DFT results

According to r²SCAN, Cu2 Fe1 Ge1 S4 (space group I4̄2m, no. 121) has a V/N of 18.4 Å³ per atom. Experimentally, Cu2 Fe1 Ge1 S4 (I-42m) has a volume of 18.63 Å³/atom (diffraction).

At the r²SCAN level, Au1 K1 P1 (space group P6₃/mmc, no. 194) shows a V/N of 25.3 Å³ per atom.